| Formula | Space group | System | Functional | Calculated electronic band gap [eV] | measured |
|---|---|---|---|---|---|
| AlInSc2O6 | R3 | +1% biaxial strain in the (0001) plane | SCAN | 3.79 | - |
| GaIn5As2P4 | P1 | - | HSE06@PBE | 1.15 | - |
| AlGa2As2Sb | P3m1 | +1% uniaxial strain along [11-20] | PBE0+D3(BJ)-ATM | 1.21 | - |
| GaF3 | R-3c | on the lattice of AlF3 | HSE06 hybrid DFT | 7.80 | unstrained GaF3 (rhombohedral, R-3c): band gap 9.6 eV |
| SnGe3S2Se2 | Pm | +2.4% biaxial strain in the (001) plane | PBE0@PBE | 2.13 | - |
| CdSrLi8B4O12 | P2/m | - | SCAN | 4.02 | - |
| TaCuS3 | Pnma | +1% biaxial strain in the (001) plane | HSE06 hybrid DFT | 1.11 | TaCuS3 (Pnma): optical gap 1.0 eV (roughly, at an unstated temperature, by diffuse reflectance, on a powder) |
| MnAuSb | I-4m2 | on the lattice of CuMnSb | DFT (PBE) | 0.00 | - |
| MoSTe | P-3m1 | - | HSE06 hybrid DFT | 0.35 | - |
| low quartz (SiO2) | - | - | GLLB-SC | 9.80 | band gap 9.0 eV (quartz, approximate) |
| GeSb2Se2Te2 | I-4m2 | - | r2SCAN meta-GGA | 0.00 | - |
| 2H-WSe2 | - | -1.5% uniaxial strain along [0001] | HSE06@PBE | 1.18 | unstrained WSe2 (2H, P63/mmc): band gap 1.2 eV (bulk, indirect) |
| Al2NbTi | Fm-3m | on the lattice of TiNbRu2 | r2SCAN+rVV10 | 0.00 | - |
| Pt2Pd2GeSi3 | Pm | +1% biaxial strain in the (001) plane | DFT (PBE) | 0.00 | - |
| Al2Mo3Ti3C4 | P-3m1 | at 12 GPa | DFT (PBE) | 0.00 | - |
| SnSiO4 | I4_1md | +1% uniaxial strain along [001] | PBE0 | 4.56 | - |